DFT results

crystal; symmetry; system; method; atomic volume [A^3/atom]; experiment
PbIn2O5; Pnma; no spin; r2SCAN; 13.4; -
GaBa₃N₃; No. 176; -; r2SCAN; 22.9; -
Sn₈CoZn₇Cu₁₆S₃₂; No. 82; -; r2SCAN; 19.8; -
CdAg₂GeS₄; No. 33; -; HSE06; 23.3; -
Ta₁₆Al₇SbO₄₈; No. 69; -; r2SCAN; 10.8; -
SrCa₁₁O₁₂F₁₂; No. 1; -; r2SCAN; 13.3; -
MnCo₁₆Ca₃O₃₂; No. 1; -; r²SCAN+U; 11.3; -
Sn₂Sr₆O; No. 14; -; r²SCAN+rVV10; 32.2; -
Sn₇Ba₁₆CS₃₂; No. 1; -; r²SCAN+rVV10; 28.2; -
SnAlO₃; No. 162; -; r2SCAN; 13.8; -
TiCaGeO₅; No. 15; -; HSE06; 12.1; -
Ba2Sn3O8; C2/m; -; HSE06; 16.1; -
Cs3Zn2F7; I4/mmm; -; r2SCAN; 17.2; -
ZnHf₄N₂; No. 63; -; r2SCAN; 14.9; -
MnBO₃; No. 15; -; r2SCAN; 9.1; -
Tc₂Sc₂C₃; No. 12; -; r2SCAN; 12.6; -
GaFeLa₂O₆; No. 14; -; r²SCAN+U; 12.0; -
Cu₄Pd₃Mn; No. 229; -; r2SCAN; 13.2; -
NpBaO₄; No. 57; -; r²SCAN+U; 15.9; -
AlAg; No. 187; -; r2SCAN; 16.4; AlAg (R-3m): volume = 17.18 Å³/atom (diffraction)
SrGeSe₂; No. 26; -; HSE06; 26.2; -
NaLi2PS4; I-42m; -; r2SCAN; 20.0; -
Sc10Pb4C3; I4/mmm; -; r2SCAN; 20.0; -
URb₂O₄; No. 139; -; r²SCAN+rVV10; 18.6; -